Computed values

| Formula | Symmetry | System | Method | Remark | Result | expt. |
|---|---|---|---|---|---|---|
| CoYSrO4 | Cmmm | Amm2 ordered phase, 67% dissimilar pairs | LDA | doubtful | density of states within about 0.4 eV of the Fermi level 0.415 states/eV per atom; spin polarisation near the Fermi level -35.38 % | - |
| Pb2CGe | P-4m2 | - | rev-vdW-DF2 | - | density of states within about 0.2 eV of the Fermi level 0.364 states/eV per atom; mean Fermi velocity 4.137 10⁵ m/s | - |
| BiNiRe | F-43m | - | RPBE | - | net magnetic moment 1.1 μB per atom | - |
| tungsten trisulphide | P6/mmm | under 6 GPa | PET-OMAD-S (machine-learned potential) | - | volume 25 Å³ per atom | - |
| lutetium orthoniobate | Cmmm | under 1.5 GPa | PBEsol | - | lattice constant a 6.763 Å; lattice constant b 6.935 Å; lattice constant c 3.173 Å; density 7.406 g/cm³; mean distance to the nearest neighbour 2.002 Å; mean distance from the Lu site to its 6 nearest neighbours 2.164 Å | - |
| TaHfSi2 | Pmm2 | under 2.5 GPa | optB88-vdW | - | density of states within about 0.4 eV of the Fermi level 0.457 states/eV per atom | - |
| CuAu-ordered In0.5Ga0.5Sb | - | under biaxial strain of +0.5% in the (001) plane | LDA | without LO-TO splitting | highest zone-center phonon frequency 205 cm⁻¹ | - |
| CoFeB2 | Pmn2_1 | - | PBEsol | - | longest distance from B to its first shell of neighbours 1.812 Å | - |
| GaSe | P-6m2 | - | HSE06 | - | computed smallest direct gap 1.672 eV | smallest direct gap 2.13 eV (10 K, quoted from Cingolani 1988) |
| Hf3CeSi4 | Pm | -1% axial strain in the [100] direction | r2SCAN | doubtful | density of states within about 0.2 eV of the Fermi level 0.563 states/eV per atom | - |
| Nb3Sn | Pm-3m | +3.6% shear strain between [001] and [110] | PBEsol | - | density of states within about 0.2 eV of the Fermi level 0.988 states/eV per atom; energy relative to the unstrained cell 6.414 meV/atom; shear stress 3.125 GPa | - |
| anatase titania | - | under biaxial strain of +2.4% in the (001) plane | PBE | - | hole mass (harmonic mean over directions) 1.439 m_e; energy relative to the unstrained cell 10.74 meV/atom; mean in-plane stress, positive in tension 6.349 GPa | unstrained TiO2 (anatase, I41/amd): hole mass 0.8 m_e (298 K) |